InGaCdO4 (R3m) / optB88-vdW / volume: 13.3 Å3/atom
PtHg5 (P-62m) / DFT-PBEsol / volume: 20.2 Å3/atom
CaBeSe2 (I-42d) / DFT-r2SCAN / volume: 22.2 Å3/atom
Cu2HgSnS2Se2 (P1), under 2 GPa / DFT-r2SCAN / volume: 22.3 Å3/atom
V4WC4P (R-3m) / DFT-PBEsol / volume: 10.0 Å3/atom
Pb4Cd2Se3Te3 (Cm), under 3 GPa / DFT-PBEsol / volume: 27.3 Å3/atom
C10H14O4Pt (P-1) / HSE06+D3 / volume: 9.3 Å3/atom; vs experiment: volume = 9.54 Å³/atom (200 K, diffraction)
Cu3AgSn5 (I-4m2) / DFT-PBEsol / volume: 20.6 Å3/atom
cubic SnTe / DFT-PBEsol / volume: 31.1 Å3/atom; vs experiment: volume = 31.55 Å³/atom (diffraction)
Nb4TiC3 (P63/mmc), at 16 GPa / GAM / volume: 12.2 Å3/atom
Cu3Ag2In (C2) / DFT-r2SCAN / volume: 15.1 Å3/atom
Rh3Al3Si (R-3m) / DFT-HSE06 / volume: 14.3 Å3/atom
Pb4SbAsBr2 (I-4m2) / PET-OMAD-S (machine-learned potential) / volume: 31.3 Å3/atom
AgAlSe2 (Amm2) / DFT-PBEsol / volume: 24.6 Å3/atom; vs experiment: AgAlSe2 (I-42d): volume = 23.83 Å³/atom (diffraction)
TiNb3C2P2 (P3m1) / DFT-HSE06 / volume: 13.1 Å3/atom
In6PAs5 (C222), biaxially strained by +2% in the (100) plane / DFT-r2SCAN / volume: 28.5 Å3/atom